1. InGaAl2N4 (space group Cm): PET-OMat-S (machine-learned potential) volume 12.2 Å³/atom
2. InGaZnO4 (space group R3m): SevenNet-l3i5 (machine-learned potential) volume 12.2 Å³/atom
3. trigonal AlGaNP (space group P3m1), under uniaxial strain of +1.2% in the [112̄0] direction: PET-OMat-S (machine-learned potential) volume 16.0 Å³/atom
4. rhombohedral Sn₂Li₂C₃ (space group R3m): PBE+D3 volume 14.3 Å³/atom
5. Rh2O3 (space group R-3c), +1% biaxial strain in the (10-10) plane: DFT-PBEsol volume 10.7 Å³/atom
6. rhombohedral ordered SnS₀.₅Se₀.₅ (space group R3̄m): DFT-PBEsol volume 24.9 Å³/atom
7. SnP (space group P63/mmc), started as wurtzite: PET-OMat-S (machine-learned potential) volume 26.4 Å³/atom
8. cubic PdTe₂ (space group Pa3̄): PW91 volume 25.3 Å³/atom; vs measured: PdTe2 (P-3m1): volume = 23.90 Å³/atom (113 K, diffraction)
9. orthorhombic InAgAsCl (space group I2₁2₁2₁), (001)-plane biaxial strain: -1%: optB88-vdW volume 28.5 Å³/atom
10. monoclinic Sb₄GaVO₁₀ (space group Cm), (001)-plane biaxial strain: -2.4%: DFT-PBE volume 14.8 Å³/atom
11. HfZrO4 (space group P-4m2), -0.8% uniaxial strain along [110]: MACE-MPA-0 (machine-learned potential) volume 11.5 Å³/atom
12. hexagonal AgCo (space group P6₃/mmc), spin-polarized, FM: DFT-PBEsol volume 13.8 Å³/atom